Within WC, a neutral S-on-Pt antisite defect in monoclinic Pt1 S1 Te1 (P21/m) (24-atom simulation cell) is found to have an electronic DOS in a window of about ±0.4 eV centered on the Fermi energy of 0.316 states/eV per atom.

An Au dopant on an Al site in B2 CoAl (Pm-3m) (substituted fraction x = 1/16) was studied in r2SCAN, where its ΔE_sub equals 2.70 eV.

Within PET-OMat-S (machine-learned potential), orthorhombic Cu1 Sn2 Sr1 (Cmcm) is found to have a mean atomic volume of 26.1 Å³ per atom. As measured, it has a volume of 25.24 Å³/atom (diffraction).

tetragonal As1 Ca1 Li1 (P4/nmm) was studied in r2SCAN, where its mean atomic volume equals 20.7 Å³ per atom.

the tetragonal K1 La1 Na1 Nb1 O5 (100) surface (P4/nmm) (8.6 Å thick layer) was studied in HSE12s, where its calculated lowest direct band-gap energy E_dir equals 4.303 eV.

Within LDA, an ultrathin sheet of hexagonal Mo1 Te2 (P-6m2) (2 ML) (remark: doubtful) is found to have an electron effective mass of 0.54 m_0.

A Ge dopant on an As site in orthorhombic As1 In4 P3 (Pmm2) (substituted fraction x = 1/4) was studied in r2SCAN, where its lattice parameter a equals 4.207 Å, its b equals 8.429 Å, its length of lattice vector c equals 5.964 Å, its average of the 4 shortest interatomic distances from the doping site equals 2.591 Å and its change in average atomic volume equals 0.082 %.

Within sX-LDA, a Bi dopant on a Sn site in a sheet of Hf1 S6 Sn2 (substituted fraction x = 1/8) is found to have a calculated widest band gap in the vicinity of the Fermi level of 0.693 eV and a highest spin moment of any atom of 0.099 Bohr magnetons.

Within SCAN, a Hg dopant on an Au site in orthorhombic Au1 K2 P1 (Cmcm) (substituted fraction x = 1/8) (remark: doubtful: it includes the strain energy of another functional's geometry) is found to have a ΔE_sub of 1.49 eV.

Within r2SCAN, the tetragonal Ag2 Al1 (101) surface (P4/nmm) (11.1 Å thick layer) is found to have an E_vac − E_F of 4.21 eV.

Within HSE06, the trigonal Mg1 Pb2 S2 Se1 (10-10) surface (P-3m1) (14.0 Å thick layer) is found to have a calculated bandgap energy of 1.19 eV.

A (100)-oriented film of Al1 In1 O3 (slab thickness of about 10 Å, indexed in the ordered cell, O atoms nearest the surface replaced with S) was studied in LDA, where its EA equals 5.09 eV.

Within r2SCAN, Ir substituting for In in Nb3In (Pm-3n) (1 in 8) is found to have an electronic DOS in a window of about ±0.4 eV centered on the Fermi energy of 1.125 states/eV per atom.

rhombohedral As1 Hf2 P1 (R3m) was studied in PBEsol, where its elastic stiffness c33 equals 245.4 GPa, its elastic stiffness c44 equals 125.6 GPa, its ν_VRH equals 0.255, its polycrystalline P-wave velocity equals 4.966 km s⁻¹, its transverse sound velocity v_t of the polycrystalline aggregate equals 2.848 km s⁻¹ and its θ_D from elastic constants equals 357.4 K.

Within r2SCAN, a Cr dopant on an In site in epsilon-In2S3 (substituted fraction x = 1/12) is found to have a M_tot per cell of 2.997 Bohr magnetons and a highest spin moment of any atom of 3.020 Bohr magnetons.

orthorhombic Nb1 Ru6 Ti5 (Immm) was studied in PBEsol, where its electronic DOS in a window of about ±0.4 eV centered on the Fermi energy equals 0.472 states/eV per atom.

Within HISS, the orthorhombic Ge1 S2 (010) surface (Fdd2) (9.4 Å thick layer) is found to have a calculated bandgap energy of 3.13 eV. In the lab, bulk Ge1 S2 (phase not stated) shows a band gap of 3.4 eV.

Within WC, F substituting for O (next to 5 Li and 1 Ru) in Li3RuO4 (P2/c) (1 in 16) is found to have a M_tot per cell of 1 Bohr magnetons and a highest spin moment of any atom of 1.661 Bohr magnetons.

orthorhombic Cs1 H4 Pd2 Rb3 (Amm2) was studied in MACE-MPA-0 (machine-learned potential), where its mean atomic volume equals 25.0 Å³ per atom.

scheelite GdVO4 was studied in PBEsol, where its highest spin moment of any atom equals 6.886 Bohr magnetons.

Ir substituting for Cr in Cr3Si (Pm-3n) (1 in 24) was studied in HSE06, where its electronic DOS in a window of about ±0.4 eV centered on the Fermi energy equals 0.486 states/eV per atom.

the tetragonal Ca1 Cu1 Sn1 (100) surface (P4/nmm) (11.1 Å thick layer) was studied in r2SCAN, where its mean nearest-neighbour distance equals 2.748 Å, its film thickness t from the outermost nuclear positions equals 9.230 Å and its separation of the closest pair of atoms equals 2.553 Å.

Within PBEsol, monoclinic Al6 As5 Se1 (C2/m) is found to have an electronic DOS in a window of about ±0.4 eV centered on the Fermi energy of 0.286 states/eV per atom.

the tetragonal As3 B1 Ga2 (100) surface (I-4m2) (9.4 Å thick layer) was studied in HSE06, where its calculated lowest direct band-gap energy E_dir equals 1.222 eV.